We ran DFT-PBEsol on Pb₂SrTi₃O₉ (space group Amm2, orthorhombic) and found that its harmonic mean of the directional hole effective masses is 0.701 m0.
When BiSbSe₂Te (space group R3m, rhombohedral) (biaxial ε_∥ = -0.75%, (0001) plane) is calculated with revPBE+D3, the strain energy per atom is 0.866 meV per atom and the direction-averaged in-plane stress σ_ip (positive for tension) is -0.601 GPa.
When CuInGeSe₄ (space group I-4, tetragonal) (biaxial ε_∥ = +2%, (001) plane) is calculated with SevenNet-0+D3(BJ) (machine-learned potential), the strain energy per atom is 1.832 meV per atom and the direction-averaged in-plane stress σ_ip (positive for tension) is 0.577 GPa.
We ran WC on AgCuZn2 (space group P4/mmm) (+3% uniaxial strain along [110]) and found that its computed E_gap is 0.0 eV.
When CsTe₂O₆ (space group R-3m, rhombohedral) is calculated with r2SCAN+D4, the mean atomic volume is 16 Å³/atom. As measured, it has a volume of 15.55 Å³/atom (298 K, diffraction).
We ran DFT (r2SCAN) on cubic perovskite KSnI₃ (at 4 GPa) (remark: doubtful: the k-mesh, or the interpolation on it, may be too coarse) and found that its frequency of the lowest Γ-point optical mode (negative values denote imaginary frequencies) is -27.16 cm⁻¹.
When karrooite (MgTi₂O₅) ((100) plane strained biaxially by +2%, remaining dimensions unchanged) is calculated with DFT-PBEsol (remark: doubtful), the conduction-band effective mass is 1.89 m0.
We ran SCAN on Ti₆AlSiC₄ (space group P-6m2, hexagonal) (remark: doubtful: it includes the strain energy of another functional's geometry) and found that its formation enthalpy is -0.9 eV/atom.
We ran DFT-PBEsol on Ti3Ni3Al2 (space group Pm) and found that its minimum first-shell distance around Ti is 2.484 Å and its longest Ti bond length in the first coordination shell is 3.111 Å.
We ran DFT (LDA) on a two-dimensional crystal of BiSbSe₃ (+1.2% equibiaxial in-plane strain) (remark: doubtful) and found that its IP is 6.0 eV.
When a two-dimensional crystal of ZnO is calculated with DFT-PBE, the IP is 4.3 eV.
When defect chalcopyrite HgAl₂Se₄ (biaxial ε_∥ = +1.5%, (110) plane) is calculated with DFT-PBEsol (remark: without LO-TO splitting), the highest optical phonon frequency at Γ is 367 cm⁻¹.
We ran DFT-PBE on TiZrO4 (space group R-3m) (at 3 GPa) and found that its conduction-band effective mass is 0.98 m0.
We ran DFT-PBE on AgGaS₂ (space group R3m, rhombohedral) and found that its volumetric mass density is 5.121 g/cc, its ⟨d_NN⟩ is 2.456 Å, its lattice parameter along the a axis is 3.618 Å, its cell length c is 20.74 Å and its average Ag-site bond length (5 nearest neighbors) is 2.775 Å. Measurements on AgGaS2 (I-42d) find a density of 4.58 g/cm³.
We ran DFT (LDA) on ZrMo₂N₃ (space group P6₃22, hexagonal) (biaxial ε_∥ = +2.4%, (11-20) plane) (remark: doubtful) and found that its strain energy per atom is 21.02 meV per atom.
We ran DFT-PBE on hcp Tm (uniaxially strained by -3% along [11-20]) and found that its average electron speed at the Fermi level is 0.343 10⁵ m/s, its spin polarisation of the electronic states near the Fermi level is -91.55 % and its highest spin moment of any atom is 1.212 μB. Experimentally, unstrained Tm (hexagonal, P63/mmc) has an ordered moment of 7 μB (for Tm, neutron diffraction).
When ScN (space group P63/mmc) (+1.12% shear strain between [0001] and [1-100]) is calculated with vdW-DF-cx, the harmonic mean of the directional hole effective masses is 0.333 m0, the strain energy per atom is 0.673 meV per atom and the shear stress is 1.457 GPa.
We ran MACE-MPA-0 (machine-learned potential) on Na₃H₆VO₇ (space group R3, rhombohedral) and found that its mean atomic volume is 10 Å³/atom.
When Ca4ZnO5 (space group I4/mmm) (+1.6% uniaxial strain along [001]) is calculated with DFT (r2SCAN), the mean atomic volume is 13 Å³/atom.
When KLuS₂ (space group R-3m, rhombohedral) (biaxial ε_∥ = +1.5%, (10-10) plane) is calculated with DFT-PBEsol (remark: without LO-TO splitting), the highest optical phonon frequency at Γ is 276 cm⁻¹. As measured, unstrained KLuS2 (R-3m) has a highest zone-centre phonon of 287 cm⁻¹ (single crystal, 300 K, Raman).
We ran PET-OMat-S (machine-learned potential) on NbNi2In (space group P4/mmm) and found that its Hill shear modulus is 41.66 GPa, its Hill-averaged Young's modulus is 112.6 GPa, its elastic stiffness coefficient c11 is 160.4 GPa, its elastic stiffness coefficient c12 is 127.4 GPa, its elastic stiffness coefficient c13 is 85.62 GPa and its elastic stiffness coefficient c33 is 219.1 GPa.
When MnFeCoNi (space group Pmm2, orthorhombic) (biaxial ε_∥ = -1.6%, (001) plane) is calculated with r2SCAN+rVV10, the total magnetic moment per atom is 2.1 μB/atom. In experiments on unstrained MnFeCoNi (fcc, Fm-3m), the saturation moment per atom is 0.19 μB (as-cast, not at 0 K).
We ran DFT-PBEsol on Al₃PAs₂ (space group P3m1, trigonal) (constrained to the Ga₃PAs₂ lattice) and found that its Hill shear modulus is 41.59 GPa, its Hill-averaged Young's modulus is 106.5 GPa, its elastic stiffness coefficient c11 is 144.4 GPa, its elastic stiffness coefficient c12 is 53.08 GPa and its elastic stiffness coefficient c13 is 44.09 GPa.
When InGa₂Al₂As₅ (space group Cm, monoclinic) (biaxial ε_∥ = +2%, (001) plane) is calculated with DFT (r2SCAN), the harmonic mean of the directional hole effective masses is 0.160 m0, the strain energy per atom is 7.361 meV per atom and the direction-averaged in-plane stress σ_ip (positive for tension) is 2.460 GPa.
We ran DFT-PBEsol on RuCoNi (space group C2/m, monoclinic) (+3% uniaxial deformation along [010], cell otherwise fixed) and found that its computed E_gap is 0.0 eV.
When HfVTi₂O₈ (space group Cmmm, orthorhombic) (uniaxially strained by -0.8% along [100]) is calculated with vdW-DF-C09, the total magnetic moment per atom is 0.1 μB/atom.
We ran rigid-ion Morse (force field) on NiO (space group R-3m, rhombohedral) and found that its bulk modulus B_0 is 193 GPa. Experimentally, it has a bulk modulus of 173.7 GPa (298 K, Voigt-Reuss-Hill average of measured pseudocubic elastic constants).
We ran PBE0 on NaMn₇O₇F (space group P3m1, trigonal) (uniaxially strained by +1.6% along [0001]) (remark: not the ground state) and found that its highest spin moment of any atom is 4.566 μB.
When TlSbPF (space group R3m, rhombohedral) (uniaxially strained by +0.75% along [1-100]) is calculated with DFT (LDA) (remark: doubtful: it relaxed to a cell whose proportions differ from the given one's by over 8%), the mean atomic volume is 21 Å³/atom.
When MnP-type PtSi (applied [100]–[001] shear of +2.4%) is calculated with DFT-PBEsol, the computed E_gap is 0.0 eV. Experiment gives unstrained PtSi (B31, Pnma) a band gap of 0 eV (a metal, no gap).
When rosiaite (PbSb₂O₆) (biaxial ε_∥ = +1.5%, (11-20) plane) is calculated with DFT-PBE, the strain energy per atom is 2.819 meV per atom and the direction-averaged in-plane stress σ_ip (positive for tension) is 2.114 GPa.
We ran DFT-PBE on Sc3InN4 (space group Cmmm) (+1.2% biaxial strain in the (001) plane) and found that its mean atomic volume is 12 Å³/atom.